Th2Ga (I4/mcm): calculated and measured properties

### Volume
| source | value | notes |
|---|---|---|
| PET-MAD-S 1.6 (machine-learned potential) | 27.32 Å³/atom | calculated |
| r2SCAN meta-GGA | 27.72 Å³/atom | calculated |
| r2SCAN+rVV10 | 27.34 Å³/atom | calculated |
| DFT (PBE) | 27.76 Å³/atom | calculated |
| r2SCAN+SOC | 27.68 Å³/atom | calculated |
| DFT (PBEsol) | 26.48 Å³/atom | calculated |
| r2SCAN+D4 | 27.39 Å³/atom | calculated |
| measured | 27.75 Å³/atom | diffraction |

### Lattice constant a
| source | value | notes |
|---|---|---|
| r2SCAN meta-GGA | 7.539 Å | calculated |
| measured | 7.471 Å | CuAl2 type |
| measured | 7.481 Å | diffraction |

### Lattice constant c
| source | value | notes |
|---|---|---|
| r2SCAN meta-GGA | 5.852 Å | calculated |
| measured | 5.933 Å | CuAl2 type |
| measured | 5.95 Å | diffraction |